Simulation summary

## Na2Cr2MnO7 [P-42_1m]
PBE+U results
lattice constant a: 8.407 Å
lattice constant c: 5.259 Å

## PdNiGe2 [Pmn2_1], +2% [001] uniaxial strain
DFT-PBEsol results
lattice constant a: 3.478 Å
lattice constant b: 5.522 Å
lattice constant c: 6.099 Å
density: 8.799 g/cm³
mean distance to the nearest neighbour: 2.412 Å
shortest distance from Pd to its first shell of neighbours: 2.401 Å

## Hf2Si3C4Ge [R3m]
rev-vdW-DF2 results
lattice constant a: 3.192 Å
lattice constant c: 46.49 Å
density: 6.825 g/cm³
mean distance to the nearest neighbour: 2.004 Å
shortest distance from Hf to its first shell of neighbours: 2.063 Å
longest distance from Hf to its first shell of neighbours: 2.258 Å

## Pd2Au2In3Sn [Amm2]
DFT (LDA) results
lattice constant a: 4.245 Å
lattice constant b: 6.849 Å
lattice constant c: 20.80 Å
density: 11.75 g/cm³
mean distance to the nearest neighbour: 2.751 Å
shortest distance from In to its first shell of neighbours: 2.744 Å

## Sn7Ge2Si7 [P3m1], at 2 GPa
DFT-r2SCAN results
lattice constant a: 4.146 Å
lattice constant c: 27.59 Å
density: 4.740 g/cm³
mean distance to the nearest neighbour: 2.506 Å
shortest distance from Si to its first shell of neighbours: 2.327 Å
longest distance from Si to its first shell of neighbours: 2.602 Å

## beta-SrSi2 [I41/amd]
DFT-PBEsol results
lattice constant a: 4.398 Å
lattice constant c: 13.76 Å
density: 3.589 g/cm³
mean distance to the nearest neighbour: 2.605 Å
shortest distance from Si to its first shell of neighbours: 2.324 Å
longest distance from Si to its first shell of neighbours: 2.466 Å
measured: a = 4.438, c = 13.83 Å, density = 3.51 g/cm³ (α-ThSi2 type, high-pressure high-temperature synthesised form, X-ray diffraction)

## HfFeP [Pnma]
DFT-PBE results
lattice constant a: 6.238 Å
lattice constant b: 3.730 Å
lattice constant c: 7.023 Å
measured: a = 6.247, b = 3.718, c = 7.137 Å (on the paper's own axes)

## Ge5Si [P3m1], +1% biaxial strain parallel to (0001)
DFT-PBEsol results
lattice constant a: 4.031 Å
lattice constant c: 9.722 Å
density: 4.749 g/cm³
mean distance to the nearest neighbour: 2.441 Å
shortest distance from Si to its first shell of neighbours: 2.407 Å
longest distance from Si to its first shell of neighbours: 2.447 Å